First-principles data

HgAs2 [Pna2_1, No. 33]
functional: HSEsol
average volume per atom: 26.4 Å³/atom

SrLa3Mn4Sn4 [P4mm, No. 99]
functional: r2SCAN meta-GGA
average volume per atom: 26.9 Å³/atom

mercury(II) selenide (HgSe) [P-3m1, No. 164]
functional: rev-vdW-DF2
average volume per atom: 29.3 Å³/atom
measured: HgSe (F-43m): volume 28.15 Å³/atom (diffraction)

Ti2NbO5N [P2_1/c, No. 14]
functional: r2SCAN meta-GGA
average volume per atom: 10.1 Å³/atom

TlAgS [Pbca, No. 61]
functional: r2SCAN meta-GGA
average volume per atom: 24.2 Å³/atom

LiBiTe2O8 [C2/c, No. 15]
functional: r2SCAN meta-GGA
average volume per atom: 12.0 Å³/atom

Cd4SnGe2SiAs8 [P-4, No. 81]
functional: r²SCAN+rVV10
average volume per atom: 25.4 Å³/atom

BaCdZnAs2 [P4/nmm, No. 129]
functional: HSE06+D3
average volume per atom: 23.3 Å³/atom

AuGe [Cmcm]
functional: r2SCAN meta-GGA
average volume per atom: 20.9 Å³/atom

YBiFe6(BO3)8 [P2]
functional: r²SCAN+U
average volume per atom: 10.1 Å³/atom

Cs5GeSb2As [Pnma, No. 62]
functional: HSE06 hybrid DFT
average volume per atom: 45.9 Å³/atom

titanium(IV) oxide (TiO2) [P4_2/nmc, No. 137]
functional: r2SCAN meta-GGA
average volume per atom: 9.8 Å³/atom
measured: TiO2 (P42/mnm): volume 10.41 Å³/atom (diffraction)